Computed values

With DFT-PBE, we obtain for Li2HfWO6 [C2] (+0.8% uniaxial strain along [001]) a computed band gap E$_g$ of 3.49 eV. Calculations on rhombohedral Pb$_3$CdSSe$_3$ [R3m] with PET-OMAD-S (machine-learned potential) yield a formation energy from the elements of -0.52 eV per atom. With DFT-r2SCAN, we obtain for tetragonal ordered W$_{0.75}$Mo$_{0.25}$O$_3$ [P4/mmm] (+2.4% (110) biaxial strain) a strain perpendicular to the (110) plane of -1.834 %. With DFT-PBEsol, we obtain for rhombohedral MgMnS$_2$ [R3m] (remark: not the ground state) a harmonic mean of the directional hole effective masses of 0.470 m₀ and a maximum site-projected spin moment of 4.281 Bohr magnetons. Calculations on monoclinic ordered CdS$_{0.6}$Se$_{0.4}$ [Cm] (+3% (001) biaxial strain) with DFT-r2SCAN yield a m$_e$* of 0.12 m₀. Calculations on tetragonal CsPb$_2$I$_5$ [I4/mcm] with DFT (LDA) yield a theoretical density of 6.604 g/cm3, an average nearest-neighbor distance of 3.237 angstrom, a unit-cell parameter a of 8.804 angstrom, a cell length c of 15.33 angstrom and an average first-shell bond length around the I site of 3.222 angstrom. Calculations on hexagonal GeZrN$_2$ [P$\bar{6}$m2] with DFT-PBE yield a cell volume per atom of 13.1 Å³/atom. Calculations on ZrTi3O8 [Pmmm] with GFN1-xTB (tight binding) yield a computed band gap E$_g$ of 1.35 eV. Calculations on D022 vanadium trialuminide with DFT-r2SCAN yield a compression modulus of 132 GPa. With DFT-PBE, we obtain for rhombohedral ordered Ge$_{0.2}$Si$_{0.8}$ [R$\bar{3}$m] (shear strain of +1.8% between the [11$\bar{2}$0] and [1$\bar{1}$00] directions) a computed band gap E$_g$ of 0.41 eV. Measurements on Ge0.2Si0.8 (alloy, amorphous) find an optical gap of 1.62 eV (film, hydrogenated (a-Si1-xGex:H), glow discharge). With PBE+D3, we obtain for monoclinic Bi$_4$PO$_4$I [C2/m] a formation energy from the elements of -0.71 eV per atom. Calculations on rhombohedral CdSnO$_3$ (cadmium metastannate) [R32] with SevenNet-l3i5+D3(BJ) (machine-learned potential) yield a cell volume per atom of 13.3 Å³/atom. With MACE-MPA-0 (machine-learned potential), we obtain for rhombohedral GaLu$_3$O$_6$ [R3] a formation energy from the elements of -3.32 eV per atom. With EAM (force field), we obtain for orthorhombic ordered W$_{0.5}$Mo$_{0.5}$ [Cmmm] (-3.6% (001) biaxial strain) (remark: without LO-TO splitting) a maximum zone-center phonon frequency (no LO-TO splitting) of 268 1/cm. With DFT-PBE, we obtain for BaPO3 [P21/c] (+3% uniaxial strain along [100], other dimensions held) a harmonic mean of the directional hole effective masses of 3.443 m₀, an E$_{strain}$ of 3.063 meV atom⁻¹ and a σ$_{uniaxial}$ (tensile > 0) of 1.884 GPa. Calculations on orthorhombic CSi$_2$O$_6$ [C222] with DFT-r2SCAN (remark: doubtful) yield a harmonic mean of the directional hole effective masses of 2.419 m₀. Calculations on trigonal Cd$_3$SiS [P3m1] (in the unit cell of Ca$_3$SiS) with DFT (LDA) yield a density of states within about 0.2 eV of the Fermi energy of 0.254 states/eV per atom. Calculations on Hf3Sn3N8 [R-3m] (on the lattice of Hf3Ge3N8) with DFT-PBE yield a computed E$_g$^dir of 0.633 eV. With PET-MAD-S 1.6 (machine-learned potential), we obtain for tetragonal ordered Hf$_{0.75}$Zr$_{0.25}$O$_2$ [P$\bar{4}$2m] (-0.5% (001) biaxial strain) a cell volume per atom of 11.1 Å³/atom. Calculations on Fe5SnN6 [C2/m] with PET-OMat-S (machine-learned potential) yield a compression modulus of 223 GPa. Calculations on orthorhombic ordered W$_{0.5}$Mo$_{0.5}$O$_3$ [Cmcm] (Cmcm ordering, 100% unlike pairs) with DFT-PBEsol (remark: doubtful: the gap is so narrow that the bands may be inverted) yield a harmonic mean of the directional hole effective masses of 2.414 m₀. With DFT-r2SCAN, we obtain for cubic ordered Sc$_{0.75}$Al$_{0.25}$N [P$\bar{4}$3m] (+0.75% strain applied along the [110] axis) a lowest zone-center optical phonon frequency (negative if imaginary) of 227.6 1/cm. Calculations on InPb2NbO6 [P4/mmm] with DFT-PBE yield a harmonic mean of the directional hole effective masses of 0.676 m₀. With PBE+D3(BJ), we obtain for monoclinic ordered Sn$_{0.75}$Ge$_{0.25}$Se$_2$ [P2/m] (+2% strain applied along the [100] axis) a cell volume per atom of 24.9 Å³/atom. With DFT-PBE, we obtain for tetragonal ZnGeAs$_2$ (zinc germanium arsenide) [P$\bar{4}$m2] a relative energy vs. the I$\bar{4}$2d polymorph of 25.46 meV atom⁻¹. Calculations on Pb2TiTaO6 [P4/mmm] (+1.6% uniaxial strain along [110]) with DFT (LDA) yield a density of states within about 0.2 eV of the Fermi energy of 0.269 states/eV per atom, an E$_{strain}$ of 1.488 meV atom⁻¹ and a σ$_{uniaxial}$ (tensile > 0) of 2.734 GPa. With DFT-PBE, we obtain for cubic PtPdSi [P$\bar{4}$3m] a computed band gap E$_g$ of 0.00 eV. Calculations on CdZn2O3 [Imm2] (-0.75% biaxial strain in the (100) plane) with PET-OMAD-S (machine-learned potential) yield a cell volume per atom of 13.0 Å³/atom. Calculations on orthorhombic ordered Cd$_{0.5}$Zn$_{0.5}$SnSb$_2$ [Ama2] with MACE-MPA-0 (machine-learned potential) yield a cell volume per atom of 34.2 Å³/atom. Calculations on norsethite BaMgC$_2$O$_6$ [R$\bar{3}$c] with DFT (LDA) yield a formation energy from the elements of -2.47 eV per atom. Experiment gives it a formation enthalpy of -2351 kJ/mol (298.15 K, temperature dependence of the solubility product). Calculations on tetragonal TiTaMo$_2$ [P4/mmm] (in the unit cell of TiTaRu$_2$) with DFT-PBE yield an average nearest-neighbor distance of 2.701 angstrom and a Mo-site bond length averaged over the 14 nearest neighbours of 2.887 angstrom. With HSE06@PBE, we obtain for orthorhombic Pb$_2$HfSnO$_6$ [Pmm2] (-0.8% strain applied along the [100] axis) a computed E$_g$^dir of 3.767 eV.